Formula	Space group	System	Functional	Remark	V/N [Å³ per atom]	measured
thallium tetrafluoroaluminate	I4/mcm	biaxially strained by +1.5% in the (110) plane	PBEsol	-	14.1	unstrained TlAlF4 (I4/mcm): volume 14.11 Å³/atom (diffraction)
Ag3In3BiSb	Pmm2	-	PBEsol	-	23.5	-
stannite-type copper manganese tin sulfide	-	uniaxially strained by -1.5% along [100]	MACE-MPA-0 (machine-learned potential)	-	20.5	-
nisbite (nickel diantimonide)	-	biaxially strained by -1% in the (010) plane	PBE	-	21.3	unstrained NiSb2 (Pnnm): volume 19.00 Å³/atom (diffraction)
Sr2BiNbO6	P4/mmm	-	PBE	-	15.6	-
AgO	P42/mmc	+1.5% biaxial strain in the (001) plane	PBEsol	-	14.5	unstrained AgO (C2/c): volume 13.33 Å³/atom (diffraction)
cubic perovskite PbSnO3	Pm-3m	at 5 GPa	PBE	-	13.8	PbSnO3 (Fd-3m) at ambient pressure: volume 15.39 Å³/atom (diffraction)
TiWO5	Pmn2_1	-	PET-OMat-S (machine-learned potential)	-	13.6	-
MgVPI	P4/mmm	-	PET-OMat-S (machine-learned potential)	-	21.5	-
rutile molybdenum(IV) oxide	-	-	SevenNet-0 (machine-learned potential)	doubtful: it relaxed to a cell whose proportions differ from the given one's by over 8%	12.2	volume 11.02 Å³/atom (diffraction)
Sc4YN5	I4/mmm	uniaxially strained by -1% along [001]	PBE	-	12.2	-
TiNbCrN3	P3m1	-	PBEsol	-	9.4	-